Calculated properties

## rhombohedral Cd2STe [R3m]
PBE+D3 results
volume: 29.5 Å³ per atom

## tetragonal CoCu5 [P4/mmm]
RPBE results
volume: 12.2 Å³ per atom

## trigonal InAlN2 [P3m1], +2% uniaxial strain along [0001]
PET-OMat-S (machine-learned potential) results
volume: 13.4 Å³ per atom

## beta-CoAl
LAK results
volume: 11.5 Å³ per atom

## monoclinic RuMn3O8 [Pm], +1.6% uniaxial strain along [100]
DFT (PBE) results
remark: not the ground state; doubtful
volume: 10.8 Å³ per atom

## 2H-SiGe, at 2 GPa
DFT-LDA results
volume: 20.4 Å³ per atom

## Cu2Se [Pn-3m], at 3 GPa
PET-OMat-S (machine-learned potential) results
volume: 22.4 Å³ per atom
experimental value: Cu2Se (F-43m) at ambient pressure: volume = 16.60 Å³/atom (diffraction)

## wurtzite AlSb [P6_3mc]
DFT (PBE) results
volume: 30.1 Å³ per atom
experimental value: AlSb (F-43m): volume = 28.86 Å³/atom (diffraction)

## trigonal W2Mo2S7Se [P3m1], at 1.5 GPa
PET-OMat-S+D3(BJ) (machine-learned potential) results
volume: 17.3 Å³ per atom

## orthorhombic KLaTi2O6 [Amm2]
DFT (PBEsol) results
volume: 11.8 Å³ per atom

## Al3B4N6P [Imm2], +2% biaxial strain in the (100) plane
DFT (PBE) results
volume: 8.9 Å³ per atom

## orthorhombic FeIr2NbO8 [Imm2]
DFT-LDA results
volume: 10.1 Å³ per atom

## CsSnI2Br perovskite [P4/mmm]
DFT (PBEsol) results
volume: 43.9 Å³ per atom

## orthorhombic BaSrTi2O6 [Amm2], -0.5% uniaxial strain along [100]
rigid-ion Morse (force field) results
remark: doubtful
volume: 12.4 Å³ per atom

## Ru, -1% biaxial strain in the (0001) plane
DFT-LDA results
volume: 13.0 Å³ per atom
experimental value: unstrained Ru (P63/mmc): volume = 13.55 Å³/atom (diffraction)

## orthorhombic BaTiO3 [C222_1], +1.5% uniaxial strain along [001]
rigid-ion Morse (force field) results
remark: doubtful
volume: 13.4 Å³ per atom
experimental value: unstrained BaTiO3 (R3m): volume = 12.84 Å³/atom (diffraction)

## tetragonal Ca2ZnO2Cl2 [I4/mmm]
PET-OMAD-S (machine-learned potential) results
volume: 16.0 Å³ per atom

## trigonal Sn2Si6C7Ge [P3m1], +1.6% biaxial strain in the (0001) plane
DFT-LDA results
volume: 12.9 Å³ per atom

## Sn2SSe3 [P-3m1], at 0.5 GPa
PBE+D3(BJ) results
volume: 24.3 Å³ per atom

## tetragonal HfZrTi2O8 [P422], -3% uniaxial strain along [110]
DFT (PBEsol) results
volume: 10.2 Å³ per atom

## orthorhombic Sn4S2SeTe [Cmmm]
DFT (PBE) results
volume: 28.2 Å³ per atom

## rhombohedral LiAsNF [R3m]
PBE+D3(BJ) results
volume: 12.1 Å³ per atom

## trigonal Se [P3_121]
PET-MAD-S 1.6+D3(BJ) (machine-learned potential) results
remark: doubtful: it relaxed to a cell whose proportions differ from the given one's by over 8%
volume: 27.6 Å³ per atom
experimental value: volume = 27.26 Å³/atom (diffraction)

## tetragonal NaLi2CuO2 [I4mm]
MACE-MPA-0 (machine-learned potential) results
volume: 12.1 Å³ per atom

## tetragonal FeCo2Ni [P4/mmm]
DFT (PBEsol) results
volume: 10.6 Å³ per atom

## rhombohedral SrZrN2 [R-3m]
rev-vdW-DF2 results
volume: 14.7 Å³ per atom

## orthorhombic Co2P, +2.4% biaxial strain in the (100) plane
PET-OMat-S (machine-learned potential) results
volume: 10.9 Å³ per atom
experimental value: unstrained Co2P (Pnma): volume = 10.92 Å³/atom (diffraction)

## Bi3SbTe6 [Cm], -1% biaxial strain in the (100) plane
GFN1-xTB (tight binding) results
volume: 30.0 Å³ per atom

## Rb4FeBi2 [P63/mmc]
DFT (PBE) results
volume: 46.8 Å³ per atom

## orthorhombic YV8Sb5 [Pmmn]
DFT (PBE) results
volume: 18.7 Å³ per atom

## orthorhombic MnCoB2 [Pmn2_1], +0.8% uniaxial strain along [100]
MACE-MPA-0 (machine-learned potential) results
volume: 7.7 Å³ per atom

## WP [P63mc]
PET-OMat-S (machine-learned potential) results
volume: 16.2 Å³ per atom
experimental value: WP (Pnma): volume = 14.39 Å³/atom (diffraction)